Calculated properties

1. copper aluminum tin telluride (CuAlSnTe4) in I-4: MACE-MPA-0 (machine-learned potential) ΔEf -0.28 eV/atom
2. Si in Ia-3, +1.2% uniaxial strain along [111]: r2SCAN meta-GGA mean atomic volume 18.5 Å³ per atom; vs lab value: unstrained Si (Ia-3): volume 18.26 Å³/atom (diffraction)
3. Sn3Pb3S4Se2 in P3m1: DFT-LDA ΔEf -0.52 eV/atom
4. CuAgPS4 in I-4, -3% biaxial strain in the (001) plane: r2SCAN meta-GGA mean atomic volume 21.3 Å³ per atom
5. calcium silver antimonide (CaAgSb) in F-43m: HSE06 hybrid DFT calculated Eg 0.54 eV
6. tin silicide (Sn5Si3) in Cm: rev-vdW-DF2 ΔEf 0.14 eV/atom
7. AgCu2Bi in Pmmn, on the lattice of InCu2Bi: WC mean density of states in a window of roughly ±0.2 eV centred on EF 0.440 states/eV per atom
8. cesium gold chloride (Cs2AuCl) in R3m: DFT (PBEsol) calculated Eg (direct) 3.108 eV
9. AuGeSb in P213, on the lattice of AuSnSb: PET-OMat-S (machine-learned potential) (remark: without LO-TO splitting) maximum zone-center phonon frequency (no LO-TO splitting) 139 1/cm
10. hafnium telluride (HfTe) in I41md: DFT (PBEsol) (remark: without LO-TO splitting) maximum zone-center phonon frequency (no LO-TO splitting) 187 1/cm
11. NbAs in I41md, -1.2% biaxial strain in the (100) plane: DFT (PBEsol) (remark: without LO-TO splitting) maximum zone-center phonon frequency (no LO-TO splitting) 278 1/cm; vs lab value: NbAs (I41md): highest zone-centre phonon 268 cm⁻¹ (at room temperature, by Raman spectroscopy, on a single crystal)
12. Pt-Rh-Au compound PtRh4Au4 in I4/mmm: DFT (PBEsol) bulk modulus K 222 GPa
13. SrLuAgSe3 in Cmcm: DFT (PBEsol) bulk modulus K 52 GPa
14. indium lead iodide (In2PbI4) in C2/m: DFT (PBEsol) lowest optical phonon frequency at Γ (imaginary shown as negative) 29.05 1/cm, mean electronic dielectric constant ε∞ 6.452, long-wavelength index of refraction (isotropic average) 2.540
15. magnesium mercury zinc selenide (MgHg2ZnSe4) in R3m, +0.8% uniaxial strain along [0001]: DFT-LDA mean atomic volume 26.0 Å³ per atom
16. CuInSn in P63mc: HSE06 hybrid DFT (remark: doubtful: it includes the strain energy of another functional's geometry) ΔEf 0.06 eV/atom